Computed values

At the DFT (LDA) level, simple cubic Sb (Pm-3m starting model) (remark: doubtful) shows a density of states within about 0.4 eV of the Fermi level of 0.473 states/eV per atom.
At the DFT (PBEsol) level, GaBiO$_{3}$ [P6$_{3}$/mmc] (under 3 GPa pressure) shows a volume of 13.2 Å³ per atom.
According to HSE06@PBE, a free-standing 2D crystal of PbCl$_{2}$ has an ionization potential of 7.90 eV.
At the optB88-vdW level, Sn$_{5}$C$_{3}$Ge$_{2}$ [P3m1] shows a density of states within about 0.2 eV of the Fermi level of 0.245 states/eV per atom.
According to DFT (PBEsol), SnTiPb$_{2}$O$_{6}$ [I4/m] (remark: doubtful) has a hole mass (harmonic mean over directions) of 0.901 m_e.
According to DFT (PBEsol), MnFeCo6 [P4/mmm] has a density of states within about 0.2 eV of the Fermi level of 1.523 states/eV per atom, a spin polarisation near the Fermi level of -17.80 % and a largest spin moment on one atom of 2.565 μB.
According to DFT (PBEsol), NbO2 [I41/amd] (on the lattice of TiO2) has a mean distance to the nearest neighbour of 1.889 Å and a mean distance from the Nb site to its 6 nearest neighbours of 2.005 Å.
At the PET-OMat-S (machine-learned potential) level, ordered Ba$_{0.5}$Sr$_{0.5}$TiO$_{3}$ [P4/mmm] (uniaxial strain ∥ [001]: +3%) shows an energy relative to the unstrained cell of 7.651 meV/atom and a uniaxial stress, positive in tension of 6.198 GPa.
According to DFT (PBE), MnAs2P2 [C2/c] has a largest spin moment on one atom of 1.150 μB.
At the DFT (PBEsol) level, a sheet of SnPtTe4 shows a mean distance to the nearest neighbour of 2.718 Å, a height between the outermost atoms of 3.300 Å, a lattice constant a of 3.982 Å, a lattice constant b of 6.961 Å and a mean distance from the Te site to its 3 nearest neighbours of 2.798 Å.
According to DFT (r2SCAN), a free-standing 2D crystal of GaTe (under an in-plane biaxial strain of -0.75%) (remark: without LO-TO splitting) has a highest zone-center phonon frequency of 287 cm⁻¹.
At the PBEsol+D3(BJ) level, ordered Hg$_{0.5}$Zn$_{0.5}$S [Cm] ((010)-plane biaxial strain: +1.5%, cell clamped out of plane) shows a theoretical smallest direct gap of 0.583 eV.
At the WC level, Mg$_{3}$P$_{2}$ [P$\bar{3}$m1] shows a hole mass (harmonic mean over directions) of 0.296 m_e.
According to DFT (PBEsol), Fe6GaSi [P4/mmm] (at 10 GPa) has a lattice constant a of 3.533 Å, a lattice constant c of 7.046 Å, a density of 8.174 g/cm³, a mean distance to the nearest neighbour of 2.475 Å and a mean distance from the Si site to its 12 nearest neighbours of 2.478 Å.
At the DFT (PBE) level, VPdSi$_{2}$ [Pmc2$_{1}$] shows a density of states within about 0.2 eV of the Fermi level of 0.693 states/eV per atom.
In the lab, ZrO2 (P42/nmc) shows a static permittivity of 26 (tetragonal, ceramic, 298 K, at 100 kHz). At the DFT (PBE) level, ZrO$_{2}$ [P4$_{2}$/nmc] shows a static dielectric constant of 92.2.
At the DFT (PBE) level, ordered In$_{0.75}$Ga$_{0.25}$N [C2/m] (-0.8% (001) biaxial strain) (remark: doubtful) shows a hole mass (harmonic mean over directions) of 0.868 m_e.
Experiment gives FeNa2O4 (Cmcm) a = 5.675, b = 9.349, c = 7.16 Å (powder, diffraction cell quoted from ICSD 50478, on the paper's own axes). At the DFT (PBE) level, FeNa$_{2}$O$_{4}$ [Cmcm] (ferromagnetic) shows a lattice constant a of 5.899 Å, a lattice constant b of 9.352 Å, a lattice constant c of 7.222 Å, a density of 2.764 g/cm³ and a mean distance to the nearest neighbour of 1.865 Å.
According to DFT (r2SCAN), AlBNSb [P3m1] has a volume of 14.5 Å³ per atom.
In experiments on unstrained CoSi (cubic, P213), the density is 6.65 g/cm³. At the DFT (PBE) level, B20 CoSi (-1% (001) biaxial strain) shows a density of 6.731 g/cm³, a mean distance to the nearest neighbour of 2.308 Å, a shortest distance from Co to its first shell of neighbours of 2.308 Å, a longest distance from Co to its first shell of neighbours of 2.730 Å and a strain normal to the (001) plane of 0.824 %.
At the PBEsol+D3(BJ) level, InBAs$_{2}$ [P$\bar{4}$m2] (+4.5% (001) biaxial strain) shows a volume of 20.5 Å³ per atom.
At the r²SCAN+D3(BJ) level, zinc-blende AlP [F-43m] (-4.5% uniaxial strain along [110], other dimensions held) shows a lowest optical phonon at the zone centre (negative if imaginary) of 464.6 cm⁻¹.
Experiment gives MnTe (P63/mmc) an ordered moment of 4.62 μB (for Mn, at 2 K, by neutron diffraction, on a single crystal). At the DFT (r2SCAN) level, MnTe [P6$_{3}$/mmc] (-1.5% (0001) biaxial strain) (remark: doubtful: the result may owe much to the strain of another method's geometry) shows a density of states within about 0.2 eV of the Fermi level of 0.043 states/eV per atom and a largest spin moment on one atom of 4.075 μB.
According to DFT (r2SCAN), PtZrSi$_{4}$ [Amm2] has a density of states within about 0.2 eV of the Fermi level of 0.431 states/eV per atom.